* NaTl<sub>2</sub>NbO<sub>4</sub> (space group Pmn2<sub>1</sub>): HSE06 hybrid DFT calculated lowest direct bandgap 3.58 eV, calculated fundamental gap including spin–orbit effects 3.49 eV, mass per unit volume 5.36 g/cm^3, energy above the lowest-energy combination of other phases 3 meV/atom
* Mn<sub>11</sub>ScGe<sub>11</sub>O<sub>33</sub>(BO<sub>3</sub>) (space group P1): HSE06 hybrid DFT mass per unit volume 4.74 g/cm^3, energy above the lowest-energy combination of other phases 18 meV/atom
* LaAg<sub>35</sub>(101) (space group P4/mmm): r2SCAN meta-GGA γ<sub>surf</sub> 0.94 J m⁻²
* NaSr<sub>3</sub>CrRu<sub>2</sub>ReO<sub>16</sub> (space group P-4m2): r2SCAN meta-GGA bulk modulus B 54 GPa
* MoPt8 (space group I4/mmm): r2SCAN meta-GGA bulk modulus B 277 GPa
* KHf<sub>4</sub>Zr<sub>2</sub>N<sub>7</sub> (space group R-3m): r2SCAN meta-GGA percentage of total facet area from the dominant form in the equilibrium morphology 58 %, elongation ratio of the Wulff shape 1, Wadell sphericity of the Wulff polyhedron 0.69
* TaMn<sub>7</sub>Si<sub>8</sub> (space group R3): r2SCAN meta-GGA mass per unit volume 6.75 g/cm^3, energy above the lowest-energy combination of other phases 90 meV/atom, cohesive energy (E<sub>coh</sub>) 4.52 eV per atom, total DOS at the Fermi energy 0.53 per eV per atom
* eta-Mn3N2 (space group I4/mmm): r2SCAN meta-GGA mean atomic volume 10.6 Å3/atom
* TaW<sub>3</sub>Mo<sub>16</sub>N<sub>10</sub> (space group Imm2): r2SCAN meta-GGA mean atomic volume 12.1 Å3/atom
* Zn(OH)Cl (space group Pbca): r2SCAN meta-GGA enthalpy of formation -1.35 eV per atom
* Rb2WSb6O18(IO3)2 (space group P-3m1), (0001) surface: HSE06, as a correction to r2SCAN+rVV10 HSE06 ionization potential 5.70 eV, HSE06 electron affinity of the most stable surface 1.67 eV
* W2Ru5BeB2 (space group P4/mbm): r2SCAN meta-GGA enthalpy of formation -0.32 eV per atom
* KSr3N8 (space group P4/mmm): r2SCAN+rVV10 shear modulus μ 32 GPa, Young modulus 81 GPa
* MgIn3SiAs4P (space group C222), neutral Mg vacancy: r2SCAN meta-GGA change in net magnetic moment per vacancy 0.00 μB
* YCuAl(10-10) (space group P-62m): r2SCAN meta-GGA WF 3.09 eV
* bismite (Bi<sub>2</sub>O<sub>3</sub>): r2SCAN+D4 mean atomic volume 16.4 Å3/atom; vs experiment: volume = 16.47 Å³/atom (diffraction)
* Ni<sub>2</sub>InRhO<sub>6</sub>(0001) (space group R3), slab: large: RPBE ΔE_O (RPBE) 2.94 eV, RPBE E<sub>ad</sub>(OOH) 3.99 eV, energy of adsorption of O minus that of OOH using the Hammer–Hansen–Nørskov revised PBE (RPBE) functional -1.05 eV
* triclinic CeGe7O16 (space group P1): r2SCAN meta-GGA mass per unit volume 3.96 g/cm^3, energy above the lowest-energy combination of other phases 131 meV/atom, cohesive energy (E<sub>coh</sub>) 5.12 eV per atom
* Cs<sub>2</sub>NaFe<sub>2</sub>Co<sub>10</sub>As<sub>36</sub> (space group P-3): r2SCAN meta-GGA (remark: the magnetic order is undecided) net magnetization 0.02 μB per atom
* SrCu<sub>2</sub>SiS<sub>4</sub> (space group P3<sub>1</sub>21): r2SCAN meta-GGA bulk modulus B 69 GPa
* La2SeS2 (space group Pnma): HSE06+D3 calculated lowest direct bandgap 1.32 eV, mass per unit volume 5.65 g/cm^3
* LaRu<sub>2</sub>AsN(110) (space group Cmcm): r2SCAN meta-GGA WF 2.05 eV
* wolframite NiWO<sub>4</sub>: r2SCAN meta-GGA mass per unit volume 8.00 g/cm^3, energy above the lowest-energy combination of other phases -60 meV/atom
* Bi<sub>2</sub>CoO<sub>4</sub> (space group P-42<sub>1</sub>c): r2SCAN+U largest atom-resolved magnetic moment 2.50 μB, μ<sub>0M</sub> 0.00 T, energetic preference for ferromagnetism over the lowest-lying alternative ordering -7 meV per magnetic atom